Simulation summary

Within r2SCAN+D3(BJ), ScOI [C2/m] is found to have a mean atomic volume of 22.3 Å3/atom.
Within rSCAN, rock-salt InN [Fm-3m] is found to have a mean atomic volume of 12.6 Å3/atom. Experiment gives InN (P63mc) a volume of 15.39 Å³/atom (diffraction).